Mo2S3Te (space group P3m1); rVV10; theoretical HOMO-LUMO energy gap ΔEHL 0.157 eV
cubic TlAgTiMg(1 1 0) surface (space group F-43m), 12.0 Å film; RPBE; Fermi-level density of states 0.802 states/eV per atom
rhombohedral CSi3 (space group R3m), neutral vacancy on the silicon sublattice (next to 3 C), 28-atom cell, Si-rich; DFT (PBEsol) (remark: doubtful); formation energy E_f -1.4 eV
cristobalite-type BPO4 (space group I-4), tin-on-phosphorus substitution, 1 in 5; DFT (r2SCAN); unit cell dimension a 4.441 Å; unit-cell parameter c 6.793 Å; avg. dopant–NN distance (4 neighbors) 1.936 Å; ΔV_atom/V_atom 6.103 %
trigonal NbTaN (space group P31m), sulfur-on-nitrogen substitution (site 1 of 2), 1 in 9; DFT (r2SCAN); unit cell dimension a 5.362 Å; unit-cell parameter c 4.994 Å; avg. dopant–NN distance (6 neighbors) 2.322 Å; ΔV_atom/V_atom 3.125 %
zincblende ZnS (space group F-43m), copper-on-zinc substitution, 12.5% Cu; DFT (r2SCAN); unit cell dimension a 5.362 Å; avg. dopant–NN distance (4 neighbors) 2.287 Å; ΔV_atom/V_atom -1.524 %
B1 LuS, yttrium-on-lutetium substitution, 1 in 16; DFT (PBEsol); mean density of states in a window of roughly ±0.4 eV centred on EF 0.390 states/eV per atom
B1 CdO, neutral cadmium self-interstitial, 32-atom cell; DFT (PBEsol); maximum host-atom displacement 0.545 Å
monoclinic AgMo3 (space group P2/m), neutral molybdenum-on-silver antisite defect, 24-atom cell, Mo-rich; DFT (r2SCAN); formation energy E_f 0.5 eV
orthorhombic PtGe2(0 1 0) surface (space group Pnnm), 9.4 Å film; DFT (PBE); average nearest-neighbor distance 2.504 Å; geometric slab thickness excluding atomic radii 7.793 Å; shortest nearest-neighbor distance 2.473 Å
MoNbSe4 (space group P-6m2), Bi substituting for Mo, 1 in 4; DFT (PBE) (remark: doubtful); mean density of states in a window of roughly ±0.4 eV centred on EF 0.597 states/eV per atom
cubic Mg3Sb2P4 (space group P-43m); DFT (PBE); mean density of states in a window of roughly ±0.4 eV centred on EF 0.240 states/eV per atom
orthorhombic ordered Hf0.25Zr0.75O2 (space group Pmm2), neutral vacancy on the oxygen sublattice (site 5 of 6), 24-atom cell; DFT (PBEsol); maximum host-atom displacement 0.094 Å
rhombohedral AlMn2VO6 (space group R3); DFT (PBE) (remark: not the ground state); volume per atom 10 A^3/atom
orthorhombic ZrTe5 (space group Cmcm); r²SCAN+D3(BJ); unit cell dimension a 4.016 Å; lattice parameter b 14.74 Å; unit-cell parameter c 13.68 Å; ρ 5.981 g/cm3; average nearest-neighbor distance 2.885 Å; average spacing between adjacent layers 7.373 Å [measured: a = 3.98, b = 14.5, c = 13.72 Å (orthorhombic Cmcm, earlier experimental structure determination, on the paper's own axes), density 6.102 g/cm³ (X-ray lattice constants)]
cubic MnCs2F6 (space group Fm-3m); revPBE (remark: doubtful: it includes the strain energy of another functional's geometry); enthalpy of formation -2.6 eV per atom